Calculated properties

According to r2SCAN, Sc4Zr2Al2SiC (I4/mmm) (-3.6% [100] uniaxial strain, lateral dimensions fixed) has a mean distance to the closest neighbouring atom of 2.422 Å, a minimum first-shell coordination distance d_min of Sc of 2.172 Å and a maximum first-shell Sc–neighbour separation r_max of 2.437 Å.
According to PBEsol, Au3In4 (C2/m) has a near-Fermi-level density of states (DOS, window half-width ≈ 0.2 eV) of 0.360 states/eV per atom.
At the LDA+SOC level, CdI2-type vanadium ditelluride ((0001) plane strained biaxially by -1.5%) shows a near-Fermi-level density of states (DOS, window half-width ≈ 0.2 eV) of 0.899 states/eV per atom, a largest single-site spin moment (m_max) of 0.346 Bohr magnetons and a largest orbital moment magnitude on any atom of 0.000 Bohr magnetons.
At the PBEsol level, Lu2ScAuO6 (P-1) (using the Lu2ScCuO6 cell parameters) shows a median optical transition energy of 7.397 eV.
According to r2SCAN, MnCu2 (Pnma) (using the MnPt2 cell parameters) has a net magnetization of 0.00 Bohr magnetons per atom.
At the PBEsol level, CoNiSn (F-43m) (remark: not the ground state) shows a near-Fermi-level density of states (DOS, window half-width ≈ 0.2 eV) of 1.862 states/eV per atom, a ⟨vF⟩ of 1.722 10⁵ m/s, a spin polarization near EF of -70.30 %, a VRH shear modulus G of 26.37 GPa, an isotropic Young's modulus in the Voigt–Reuss–Hill (VRH) scheme of 74.32 GPa and an elastic tensor component C11 of 170.7 GPa.
At the PBEsol level, KBi2NbO6 (R3) shows an absorption edge at α = 10 μm⁻¹ of 3.142 eV, a reflectance at 589 nm of 21.23 %, a n(589 nm) of 2.709, an extinction coefficient k at 589 nm of 0.000, a n(193 nm) of 1.762 and an extinction coefficient k at 193 nm of 1.663.
Experiment gives La2O3 (P-3m1) an electronic permittivity of 4 (refractive index squared) and a refractive index of 1.89 (at 2000 nm). At the PBEsol level, hexagonal La2O3 (P-3m1) shows a softest optical mode frequency at q = 0 (negative if unstable) of 104.0 cm^-1, a direction-averaged optical dielectric constant of 4.873, a static refractive index n(0) averaged over directions of 2.207 and a Δn (ne − no) of -0.016.
At the PBEsol level, Li2GeTe3 (P1) shows an E_f of -0.46 eV atom⁻¹.
According to r2SCAN+D3(BJ), SnSSe (P63mc) (+3% biaxial (0001) strain at constant perpendicular cell length) (remark: without LO-TO splitting) has a highest optical phonon frequency at Γ of 310 cm^-1.
At the SevenNet-l3i5 (machine-learned potential) level, Ca2Ni3 (P-3m1) shows a softest optical mode frequency at q = 0 (negative if unstable) of 75.47 cm^-1.
At the HSE06 level, Mn6GaGe (P4/mmm) shows a computed energy band gap of 0.00 eV.
According to mBEEF, Nb2V3Mo (R-3m) ((0001) plane strained biaxially by -2%) has a strain-induced change in total energy of 11.48 meV per atom and a mean in-plane normal stress in the tension-positive convention of -6.269 GPa.
At the WC level, Ti6AlPb (P-6m2) (remark: doubtful: it includes the strain energy of another functional's geometry) shows an E_f of -0.16 eV atom⁻¹.
At the WC level, Ba2Y2Ge2O (I4/mmm) (remark: doubtful: it includes the strain energy of another functional's geometry) shows an E_f of -1.44 eV atom⁻¹.
Experimentally, HgIn2S4 (Fd-3m) has a smallest direct gap of 1.75 eV (optical reflection). At the WC level, mercury indium sulfide (I-4) shows a computed minimum vertical band gap of 0.996 eV.
According to HSE06, GaAl5N5Sb (P3m1) (+2.25% biaxial strain in the (0001) plane, other dimensions held) has a computed energy band gap of 0.00 eV.
According to TASK, akimotoite (magnesium metasilicate) ((11-20) plane strained biaxially by +1.5%) has a median optical transition energy of 16.20 eV.
At the HSE06+D3(BJ) level, C30H10F6N2O4S2 (P21/c) shows a computed minimum vertical band gap of 1.593 eV.
At the r2SCAN level, Zr2FeAl3 (R-3m) (two-up, two-down spin sequence) shows a net magnetization of 0.00 Bohr magnetons per atom.
According to r2SCAN, ZrTiIr4Cu2 (P4/mmm) has a lattice parameter a of 3.968 Å, a cell length c of 14.65 Å, a mass per unit volume of 14.90 g/cm3, a mean distance to the closest neighbouring atom of 2.680 Å, a minimum first-shell coordination distance d_min of Zr of 2.745 Å and a maximum first-shell Zr–neighbour separation r_max of 2.806 Å.
At the PBEsol level, CuCr5Se8 (F-43m) shows a mean atomic volume of 19.7 Å^3/atom.
Experimentally, unstrained Fe3Si (Fm-3m) has an ordered moment of 1.2 μB (for Fe). According to LDA, Fe3Si (Fm-3m) (-4.5% uniaxial strain along [111]) has a near-Fermi-level density of states (DOS, window half-width ≈ 0.2 eV) of 1.083 states/eV per atom, a ⟨vF⟩ of 1.580 10⁵ m/s, a spin polarization near EF of 47.24 % and a largest single-site spin moment (m_max) of 2.274 Bohr magnetons.
According to PET-OMat-S (machine-learned potential), Mg2HgZnSeTe3 (Pmm2) has a mean atomic volume of 32.1 Å^3/atom.